{"compound": "triclinic SnSiGeO6", "space_group": "#1", "system": "(010) biaxial strain, ε = +2.4%", "method": "r2SCAN meta-GGA", "mean atomic volume [Å3/atom]": 14.7}
{"compound": "Sr3Ca3As4N2", "space_group": "P-62m", "method": "r2SCAN meta-GGA", "density [g/cm³]": 3.986, "avg. NN distance rNN [Å]": 2.516, "lattice parameter a [Å]": 7.613, "lattice constant c [Å]": 5.900, "mean first-shell distance at the N site [Å]": 1.870}
{"compound": "trigonal CdAl2SnO6", "space_group": "#164", "system": "(0001) biaxial strain, ε = -1%", "method": "r2SCAN+D3(BJ)", "energy relative to the unstrained structure [meV/atom]": 1.488, "mean biaxial stress (tension positive) [GPa]": -2.376}
{"compound": "rhombohedral LuAlB2O6", "space_group": "#148", "system": "biaxially strained by +2.4% in the (0001) plane, cell otherwise fixed", "method": "HSE06 hybrid DFT", "theoretical direct band gap [eV]": 7.524, "median optical transition energy E_med [eV]": 13.59, "energy relative to the unstrained structure [meV/atom]": 16.54, "mean biaxial stress (tension positive) [GPa]": 11.51}
{"compound": "monoclinic Ce2Ru2Al2C", "space_group": "#12", "method": "DFT (PBEsol)", "lattice parameter a [Å]": 10.77, "unit-cell edge length b [Å]": 4.240, "lattice constant c [Å]": 7.089, "density [g/cm³]": 7.137, "avg. NN distance rNN [Å]": 2.274, "cell angle beta (conventional cell) [degrees]": 128.0}
{"compound": "trigonal ZrTiVN3", "space_group": "#156", "system": "(11-20) biaxial strain, ε = -4.5%", "method": "DFT-LDA", "density of states within about 0.2 eV of the Fermi energy [states/eV per atom]": 0.528, "energy relative to the unstrained structure [meV/atom]": 77.53, "mean biaxial stress (tension positive) [GPa]": -29.37}
{"compound": "Cs2MnBr4", "space_group": "I4/mmm", "method": "DFT-LDA", "remark": "not the ground state", "mean atomic volume [Å3/atom]": 33.1, "measured": "Cs2MnBr4 (Pnma): volume 38.27 Å³/atom (diffraction)"}
{"compound": "orthorhombic selenium dioxide", "space_group": "#26", "system": "(010) biaxial strain, ε = -2%", "method": "HSE06+D3", "theoretical direct band gap [eV]": 5.609, "median optical transition energy E_med [eV]": 9.200, "energy relative to the unstrained structure [meV/atom]": 3.356, "mean biaxial stress (tension positive) [GPa]": -1.670}
{"compound": "hexagonal TiPt2CoGe2", "space_group": "#187", "method": "BLYP", "theoretical bandgap energy [eV]": 0.00}
{"compound": "monoclinic Rh3Ni7", "space_group": "#12", "system": "(100) biaxial strain, ε = -1%", "method": "MACE-MPA-0 (machine-learned potential)", "energy relative to the unstrained structure [meV/atom]": 2.984, "mean biaxial stress (tension positive) [GPa]": -4.009}
{"compound": "TaMoCo5Rh", "space_group": "P4/mmm", "method": "DFT (PBEsol)", "mean atomic volume [Å3/atom]": 11.8}
{"compound": "orthorhombic SrTaNO2", "space_group": "#46", "system": "(001) biaxial strain, ε = -1.5%", "method": "DFT-LDA", "theoretical bandgap energy [eV]": 0.88, "measured": "unstrained SrTaNO2 (I4/mcm): optical gap 2.1 eV (powder, diffuse reflectance onset)"}
{"compound": "orthorhombic Ag2HfSe3", "space_group": "#36", "method": "HSE06 hybrid DFT", "theoretical direct band gap [eV]": 1.528}
{"compound": "triclinic C32H30O8S2", "space_group": "#2", "system": "pressure: 1.5 GPa", "method": "PBEsol+D3(BJ)", "theoretical direct band gap [eV]": 0.696}
{"compound": "AuCu4Ni2", "space_group": "P-1", "method": "r2SCAN meta-GGA", "density [g/cm³]": 11.22, "avg. NN distance rNN [Å]": 2.500, "lattice parameter a [Å]": 4.444, "unit-cell edge length b [Å]": 4.453, "lattice constant c [Å]": 4.455, "average Au-site bond length (12 nearest neighbors) [Å]": 2.601}
{"compound": "V2SnS4Se2", "space_group": "P3m1", "method": "HSE06 hybrid DFT", "theoretical bandgap energy [eV]": 0.00}